{"compound": "OsRbF₆", "space_group": "R3̄", "method": "r2SCAN", "largest atomic magnetic moment [μB]": 1.42, "Js [T]": 0.00, "FM stabilisation energy against the most favourable competing order [meV per magnetic atom]": -1}
{"compound": "BaB₂O₄", "space_group": "P2₁2₁2₁", "method": "r2SCAN", "volume [Å3/atom]": 13, "experimental value": "BaB2O4 (R3c): volume = 13.73 Å³/atom (293 K, diffraction)"}
{"compound": "LaSe2", "space_group": "P21/c", "method": "G0W0@r²SCAN (with r²SCAN's spin-orbit coupling added)", "calculated minimum direct band gap (G0W0+SOC) [eV]": 1.46, "calculated offset of the smallest direct gap above the band gap in G0W0 with SOC [eV]": 0.64}
{"compound": "RhLi₇", "space_group": "Fm3̄m", "method": "r2SCAN", "ΔEf [eV per atom]": 0.0}
{"compound": "BeNi₂W₂B", "space_group": "Pmn2₁", "method": "r2SCAN", "K0 [GPa]": 294}
{"compound": "Zn2TcO4", "space_group": "Imm2", "method": "r2SCAN", "largest atomic magnetic moment [μB]": 1.30, "Js [T]": 0.00, "FM stabilisation energy against the most favourable competing order [meV per magnetic atom]": -125}
{"compound": "Na4NH2(NH2)", "space_group": "Cm", "method": "r2SCAN", "magnetic moment per atom [μB/atom]": 0.0}
{"compound": "ordered Hg₀.₅Cd₀.₅O", "space_group": "R3̄m", "method": "PBEsol", "volume [Å3/atom]": 16, "experimental value": "Hg0.5Cd0.5O (C2/m): volume = 15.04 Å³/atom (diffraction)"}
{"compound": "CsLiAu2", "space_group": "I-4m2", "method": "PBE", "magnetic moment per atom [μB/atom]": 0.0}
{"compound": "beta-Cu₂BaS₂", "method": "PBE", "ΔEf [eV per atom]": -0.9}
{"compound": "brownmillerite-type Cr₂Ca₂O₅", "method": "r²SCAN+U+rVV10", "magnetic moment per atom [μB/atom]": 0.0}
{"compound": "IrEuSi", "space_group": "Pnma", "method": "r2SCAN", "volume [Å3/atom]": 19}
{"compound": "Tl₂TeBr₆", "space_group": "I4/m", "method": "r2SCAN", "calculated density [g/cc]": 5.52, "decomposition energy ΔEd (compound minus competing phases) [meV atom⁻¹]": 7, "atomisation energy per atom [eV per atom]": 2.30}
{"compound": "RhSbTe", "space_group": "P2₁3", "method": "r2SCAN", "volume [Å3/atom]": 22}
{"compound": "Y₂LuO₃Cl₃", "space_group": "P4/nmm", "method": "r²SCAN+D4", "magnetic moment per atom [μB/atom]": 0.0}
{"compound": "CoBeBaO₄", "space_group": "P6₃", "method": "r²SCAN+U", "largest atomic magnetic moment [μB]": 2.99, "Js [T]": 0.00, "FM stabilisation energy against the most favourable competing order [meV per magnetic atom]": -21}
{"compound": "Pd3Sn2", "space_group": "Pnma", "method": "PBE", "ΔEf [eV per atom]": -0.5}
{"compound": "ordered Rb₀.₅Li₀.₅Cl", "space_group": "Cmcm", "method": "r2SCAN", "magnetic moment per atom [μB/atom]": 0.0}
{"compound": "As₅N₂S₈Cl₅", "space_group": "P1", "method": "r²SCAN+D4", "calculated minimum direct band gap [eV]": 1.22}
{"compound": "Fe2PtGe", "space_group": "I-4m2", "method": "r2SCAN", "largest atomic magnetic moment [μB]": 3.00, "Js [T]": 1.26, "absolute spin polarisation at the Fermi level [%]": 9, "FM stabilisation energy against the most favourable competing order [meV per magnetic atom]": 87.8}
{"compound": "Tl2Pb6Te7", "space_group": "Fm-3m", "method": "r²SCAN+rVV10", "K0 [GPa]": 32}
{"compound": "Ru₅Ce₂Si₄", "space_group": "Fmmm", "method": "r2SCAN", "ΔEf [eV per atom]": -0.8}
{"compound": "GaLiK₂F₆", "space_group": "Fm3̄m", "method": "HSE06", "magnetic moment per atom [μB/atom]": 0.0}
{"compound": "Be₃H₄F₂", "space_group": "P1", "method": "r2SCAN", "magnetic moment per atom [μB/atom]": 0.0}